Mo2S3Se [P3m1] by HSE06@PBE -> computed largest eigenvalue gap in the neighborhood of the Fermi level 1.216 eV, computed energy gap between occupied and unoccupied states 1.216 eV; vs experimental value: Mo2S3Se (alloy, P63/mmc): optical gap = 1.79 eV (1 layer, photoluminescence)
GeSi2C2Sn [I-4m2], Bi substituting for Ge, 1 in 5 by revPBE -> electronic DOS in a window of about ±0.4 eV centered on the Fermi energy 0.135 states/eV per atom
Sb2SeTe2 [R3m], 2D sheet, 1 layer by PBE+D3(BJ) (remark: doubtful) -> E_vac − E_VBM 4.88 eV
Al3BP4(010) surface [Cm], 9.3 Å film by PBE0@PBE -> computed bandgap 2.88 eV
In3AlGa4O12 [R3] by DFT (r2SCAN) (remark: doubtful: it includes the strain energy of another functional's geometry) -> mixing enthalpy with respect to R-3 GaAlO3 and R-3 GaInO3 27.78 meV/atom
NiSi2(111) surface [Fm-3m], 15.7 Å film by DFT-PBE -> electron work function 4.60 eV; vs experimental value: NiSi2 (Fm-3m): work function = 5.03 eV
LiC6 [P6/mmm] by GFN1-xTB (tight binding) -> electronic DOS in a window of about ±0.4 eV centered on the Fermi energy 0.194 states/eV per atom
GaIn2P3(100) surface [I-4m2], 6.1 Å film by HSE06@PBE -> computed minimum direct band gap 1.629 eV